Calculated properties

Compound  Symmetry  System  lab value  Theory  Remark  Result
HfSi2O6  C222  -  -  BLYP  -  CBM effective mass 0.57 m₀
MoReS4  No. 164  under 2 GPa pressure  -  GGA-PBE  -  DOS near E_F (about ±0.4 eV) 0.436 states/eV per atom
Cd3MgS6Zn2  No. 156  (0001) biaxial strain, ε = -1%  -  GGA-PBE  -  a 4.003 Å; lattice parameter c 20.11 Å; mass density 4.074 g/cm³; average distance from each atom to its closest neighbor 2.430 Å; minimum first-shell distance around Zn 2.347 Å; d_max from Zn to its first coordination shell 2.421 Å
La3O6Y  No. 6  (001) biaxial strain, ε = -0.5%  -  BLYP  doubtful  CBM effective mass 1.80 m₀
CuInO  No. 95  -  -  MACE-MPA-0 (machine-learned potential)  -  softest optical mode frequency at q = 0 (negative if unstable) 21.39 1/cm
MgMnTe2  No. 164  -  -  DFT-LDA  not the ground state  magnetic moment 1.24 μB per atom
O6Si2Sn  No. 5  lattice parameters set to GeSi2O6 values  -  DFT-LDA  -  CBM effective mass 0.51 m₀
Mo  Fm-3m  -  -  PW91  -  DOS near E_F (about ±0.2 eV) 1.304 states/eV per atom; ⟨v_F⟩ 5.302 10⁵ m/s
ScCoSi  Pnma  -0.75% uniaxial strain along [100]  -  GGA-PBEsol  -  cell volume per atom 14.1 A^3/atom
MnPd  Pm-3m  -  -  GGA-PBEsol  not the ground state  magnetic moment 2.18 μB per atom
O4SiTi  No. 186  (0001) biaxial strain, ε = +0.5%  -  HSE06 hybrid DFT  -  calculated electronic band gap 5.76 eV
InLiTe2  No. 160  -  InLiTe2 (tetragonal, I-42d): density 4.87 g/cm³  GGA-PBE  -  a 4.580 Å; lattice parameter c 22.34 Å; mass density 4.627 g/cm³; average distance from each atom to its closest neighbor 2.758 Å
CdSe2Sn2Te  No. 5  C2 atomic arrangement with 50% mixed pairs  -  rev-vdW-DF2  -  enthalpy of formation -0.40 eV/atom
alpha-GaO4P  -  under 8 GPa pressure  GaO4P (P3121) at ambient pressure: volume 12.60 Å³/atom (173 K, diffraction)  GGA-PBE  -  cell volume per atom 11.6 A^3/atom
C4GeSi4Sn  No. 156  -  -  MACE-MPA-0 (machine-learned potential)  doubtful: it relaxed to a cell whose proportions differ from the given one's by over 8%  compression modulus 135 GPa
C5Nb3Ta2  No. 71  uniaxial strain ε = -1.5% along [100]  -  PET-OMAD-S (machine-learned potential)  -  E(ε) − E(0) 2.404 meV/atom; uniaxial stress (tension positive) -4.782 GPa